Calculated properties

compound, symmetry, system, functional, remark, result, experiment
AlSb, -, "(110) surface plane, 6.6 Å thick film", PW91, -, ionization potential 4.90 eV, "ionisation energy 5.22 eV (single crystal, (110) face, 2e+17 carriers per cm³, 300 K, p-type, photoemission threshold)"
orthorhombic ordered MgZnSi₀.₅Ge₀.₅O₄, Imm2, -, GGA-PBE, -, volume 10.2 Å³ per atom, -
NiAs-type CrTe, P63/mmc, "(11-20) surface, 8.2 Å film", GGA-PBE, -, mean distance to the nearest neighbour 2.760 Å; distance between the film's outermost nuclei 6.516 Å; shortest distance between two atoms 2.733 Å, -
rhombohedral ordered AlTe₀.₅Se₀.₅, R3m, "neutral missing Al atom (v_Al) (next to 1 Al and 3 Te), 28-atom supercell, elemental reference states", PET-OMat-S+D3(BJ) (machine-learned potential), -, defect formation energy 1.51 eV, -
hexagonal ordered KCd₀.₅Zn₀.₅Bi, P6̄m2, "(112̄0) surface plane, 4.8 Å thick film", HSE, -, ionization potential 3.90 eV, -
trigonal InAl₃N₃As, P3m1, "at a (0001) biaxial strain of +3%, indices referred to the ordered structure's axes", GGA-PBEsol, -, density of states within about 0.4 eV of the Fermi level 0.096 states/eV per atom, -
monoclinic GeSe₂O₆, P2₁/c, -, GGA-PBE, -, calculated band gap 3.60 eV, "band gap 5.27 eV (powder, optical diffuse reflectance)"
monoclinic YInScAlN₄, Cm, "(010) surface plane, 5.3 Å thick film", GGA-PBE, -, ionization potential 3.88 eV, -
monoclinic PdNiGeSi, P2₁/m, -, PET-OMat-S (machine-learned potential), -, shear modulus (Hill average) 48.83 GPa; Young's modulus (Hill average) 130.6 GPa, -
trigonal ordered Hf₀.₇₅Zr₀.₂₅S₂, P3̄m1, -, PET-OMAD-S (machine-learned potential), doubtful: it includes the strain energy of another functional's geometry, energy of formation -1.60 eV per atom, -
monoclinic ordered Zr₀.₅Ti₀.₅O₂, C2/m, "(100) surface plane, 12.1 Å thick film", DFT-LDA, -, electron affinity 4.71 eV, -
monoclinic Cu₂GeSe₃, Cc, "(010) surface plane, 6.0 Å thick film", r2SCAN+D3(BJ)-ATM, -, work function 5.31 eV, -
monoclinic ordered Sn₀.₅Ge₂Si₀.₅N₄, C2/m, "Sb substitutional on Ge (Sb_Ge) (4-fold site), 1 in every 8 substituted", WC, -, calculated widest gap near the Fermi level 0.424 eV; calculated gap between filled and empty levels 0.000 eV, -
thorite (ThSiO₄), -, "(110) surface plane, 5.0 Å thick film", r²SCAN, -, electron affinity 2.71 eV, -
rhombohedral Ge₃C, R3m, "(112̄0) surface plane, 7.3 Å thick film", GGA-PBE, -, ionization potential 4.25 eV, -
TaWS₄, -, "Nb substitutional on Ta (Nb_Ta) in a sheet, 1 in every 6 substituted", GGA-PBE, doubtful: it includes the strain energy of another functional's geometry, substitution energy 0.07 eV, -
hexagonal GaS, -, "2D sheet, 2 monolayers", revPBE+D3(BJ), -, electron affinity 3.76 eV, -
orthorhombic NiSi, Pmmn, "(010) surface plane, 6.5 Å thick film", PW91, -, density of states at the Fermi level 0.328 states/eV per atom, -
1T-HfS₂, -, "2D sheet, 4 monolayers", PET-OMat-S+D3(BJ) (machine-learned potential), -, cleavage energy 0.43 J/m², -
trigonal InAl₂N₃, P3m1, "(112̄0) surface plane, 6.5 Å thick film", HSE06@PBE, -, electron affinity 3.92 eV, -
TiSi₂, -, "(001)-oriented film, ~7 Å thick, outermost Si replaced by Mo", r²SCAN, -, work function 4.76 eV, -
monoclinic MgZn₂O₃, Cm, "neutral missing Zn atom (v_Zn) (site 1 of 4), 36-atom supercell, elemental reference states", GGA-PBEsol, -, defect formation energy 5.66 eV, -
A15 Mo₃Al, -, -, GGA-PBE, -, density of states within about 0.4 eV of the Fermi level 0.430 states/eV per atom, -
WMoTe4, Pmn21, -, optB88-vdW, doubtful: it includes the strain energy of another functional's geometry, energy of formation -0.04 eV per atom, -
tetragonal ordered CsBr₀.₅Cl₀.₅, P4/mmm, -, GGA-PBEsol, -, hole mass (harmonic mean over directions) 0.990 m_e; highest zone-centre vibration of the computed cell 97.86 cm⁻¹; energy of mixing from CsCl and CsBr in the Pm-3m structure 7.759 meV/atom, -
Li2AgCl3, Immm, "(010) surface, 13.1 Å film", revPBE, -, electron affinity 2.49 eV, -
MgZn5O6, P3m1, "Ga substituting for Zn (site 2 of 5), 1 in 15", GGA-PBEsol, -, lattice constant a 3.252 Å; lattice constant c 15.63 Å; mean distance from the doped site to its 4 nearest neighbours 1.891 Å; change in volume per atom 0.625 %, -
hexagonal Cd₃Se₂Te, P6₃mc, "(101̄0) surface plane, 7.6 Å thick film", r²SCAN, -, mean distance to the nearest neighbour 2.638 Å; distance between the film's outermost nuclei 5.851 Å; shortest distance between two atoms 2.539 Å, -
orthorhombic ordered W₀.₅Mo₀.₅Si₂, Cmmm, "(010) surface plane, 15.6 Å thick film", GGA-PBEsol, -, mean distance to the nearest neighbour 2.561 Å; distance between the film's outermost nuclei 14.17 Å; shortest distance between two atoms 2.507 Å, -
tetragonal ZrCuSiP, P4/nmm, "neutral missing Zr atom (v_Zr), 32-atom supercell, elemental reference states", GGA-PBEsol, -, defect formation energy 4.84 eV, -
Bi2Sb2S3Te3, Cm, -, PET-OMat-S+D3(BJ) (machine-learned potential), without LO-TO splitting, top optical phonon 240 cm⁻¹, -
hexagonal NbMoS₄, P6̄m2, "neutral Mo-on-Nb antisite defect (Mo_Nb), 24-atom supercell, elemental reference states", PET-OMat-S (machine-learned potential), doubtful: it includes the strain energy of another functional's geometry, defect formation energy 0.23 eV, -